First-principles data

[HSE06] Sb2Se3, freestanding sheet, +2% biaxial strain in its plane: ionisation energy = 5.65 eV
[HSE06] Pb2SSe (P-4m2, #115): computed energy gap = 1.00 eV [measured: PbS0.5Se0.5 (alloy, Fm-3m): band gap 0.33 eV (300 K)]
[r²SCAN] Y4AgHg2Cd (R-3m, #166): N(E) within ~0.2 eV of E_F = 0.613 states/eV per atom
[PET-OMat-S (machine-learned potential)] CoPdNi6 (P4/mmm): ΔH_f = 0.01 eV per atom
[vdW-DF-C09] TiSiN2O (Cc, #9), at 8 GPa: electron effective mass m* = 1.62 mₑ
[PET-OMAD-S (machine-learned potential)] zinc-blende GaP (F-43m): B_0 = 78 GPa [measured: bulk modulus 88.7 GPa]
[PET-MAD-S 1.6+D3(BJ) (machine-learned potential)] NaBrF (I4/mmm, #139): ΔH_f = -1.98 eV per atom
[PET-OMat-S (machine-learned potential)] Hg5ZnSSe5 (Pm, #6): volume per atom = 28.8 Å³/atom
[PBE] CrSb (F-43m, #216), at 10 GPa: computed energy gap = 0.00 eV [measured: CrSb (P63/mmc) at ambient pressure: band gap 0 eV (a metal, no gap)]
[vdW-DF] cubic SrHfO3: softest optical mode frequency at q = 0 (negative if unstable) = 38.78 cm^-1
[PBE] Ni2AuIn3 (Cmmm), +2% uniaxial strain along [010]: N(E) within ~0.2 eV of E_F = 0.530 states/eV per atom, elastic strain energy = 1.970 meV/atom, uniaxial normal stress (compression negative) = 1.893 GPa
[GFN1-xTB (tight binding)] α-Sn (Fd-3m): B_0 = 59 GPa [measured: bulk modulus 43 GPa (diamond cubic (alpha))]
[PET-OMat-S (machine-learned potential)] Lu2FeCoC2 (Pmmm, #47), +2.4% biaxial strain in the (100) plane: volume per atom = 14.9 Å³/atom
[PBEsol] TaVS5 (Pm, #6), at 5 GPa: N(E) within ~0.2 eV of E_F = 0.396 states/eV per atom
[r²SCAN] AgIn (C2/m, #12), +1.5% biaxial strain in the (001) plane: volume per atom = 21.5 Å³/atom
[PBE] RuAg2 (Fm-3m, #225), on the lattice of RuCu2 (remark: doubtful): average electron speed at the Fermi level = 3.506 10⁵ m/s